DFT results

According to r2SCAN+rVV10, a (101)-oriented Cs$_{2}$SH$_{2}$Se surface [#84] has a VBM depth below vacuum of 4.68 eV. According to r2SCAN, BaHSi2B2O8F [P1] has a high-frequency dielectric constant ε$_{∞}$ (r2SCAN) of 2.76. According to r2SCAN, ZnCo$_{2}$Mo [#225] has a cell volume per atom of 12.3 A^3/atom. According to r2SCAN, the (001) surface of TaSi4 [C222] has a WF of 4.47 eV. According to r2SCAN, Ru$_{2}$Mo$_{2}$Ti$_{2}$Sc [#166] has a cell volume per atom of 15.5 A^3/atom. According to RPBE, a (001)-oriented Ga$_{10}$ZnPdTi$_{4}$ surface [#47] has a H adsorption energy (RPBE) of 0.35 eV. At the r2SCAN level, a (001)-oriented Zn$_{2}$Ta$_{9}$ surface [#2] shows a r2SCAN molecular adsorption energy of H$_{2}$O of -0.42 eV. According to the study of doping limits (r2SCAN+rVV10, against HSE06's band edges), VK$_{2}$CsSe$_{4}$ [#62] has an E$_{CBM}$ − E$_{pin}$ for n-type doping of -0.44 eV. At the r2SCAN+rVV10 level, a (001)-oriented TiSeS surface [#31] shows a surface energy γ of 0.17 J m⁻². According to r2SCAN, Al$_{10}$Zn$_{2}$HgCa$_{3}$Te$_{20}$ [#1] has an energy above the convex hull of competing phases of 33 meV/atom. According to r2SCAN, ThLaB$_{4}$C$_{2}$ [#166] has an incompressibility of 163 GPa. At the BEEF-vdW level, CaSc8SiS10 [P1] (compare: mixture) shows a BEEF-vdW formation energy of -1.854 eV atom⁻¹, a BEEF-vdW ensemble spread in E$_{form}$ of 0.164 eV atom⁻¹, an uncertainty in the energy above the competing-phase mixture of 19 meV/atom and a fraction of the ensemble in which it is lower in energy than the mixture of competing phases of 2 %. According to r2SCAN, RbBaZrNbO6 [R-3m] has a high-frequency dielectric constant ε$_{∞}$ (r2SCAN) of 4.89. According to r2SCAN, InReFe$_{2}$ [#63] has a cell volume per atom of 15.9 A^3/atom. At the r2SCAN level, GaPt$_{2}$Ge [#31] shows a formation energy from the elements of -0.62 eV atom⁻¹. According to r2SCAN, AcO<sub>3</sub>Y(001) [Pnma] has a surface energy γ of 1.12 J m⁻². According to r2SCAN, K24Ir8O33 [Fmm2] (remark: the crystal is unstable) has a decomposition energy per O$_{2}$ released of 0.74 eV per molecule. At the r2SCAN level, Pr2O2(CN2) [P-3m1] shows a formation energy from the elements of -2.23 eV atom⁻¹. At the r2SCAN+rVV10 level, Al$_{3}$SbTe$_{3}$ [#160] shows an incompressibility of 41 GPa. According to r2SCAN, against HSE06's band edges, a nitrogen-for-oxygen substitution in Bi$_{3}$LiSiO$_{7}$ [#173] has a classical carrier capture barrier ΔE$_{b}$ of 1.82 eV. At the r2SCAN level, SrCN2 [P63/mmc] shows a cell volume per atom of 17.2 A^3/atom. Experiment gives SrCN2 (R-3m) a volume of 17.12 Å³/atom (293 K, diffraction). According to r2SCAN, Sn$_{3}$InZr$_{2}$H$_{4}$ [#5] has a theoretical bandgap of 0.00 eV. At the r2SCAN+rVV10 level, ordered PbSe$_{0.25}$S$_{0.75}$ [#221] shows a modulus of elasticity in shear of 32 GPa and a Young's modulus E of 82 GPa. According to r2SCAN, a (100)-oriented NaCl-type manganese mononitride surface (remark: on (100), O next to Mn, H to Mn and N) has a ΔE‡_diss(H$_{2}$O*, r²SCAN) of 0.53 eV, an energy barrier for dissociating gaseous H$_{2}$O on the surface (r²SCAN) of 0.16 eV and a r2SCAN TS energy for H$_{2}$O dissociation relative to the gas-phase molecule and clean surface of 0.16 eV.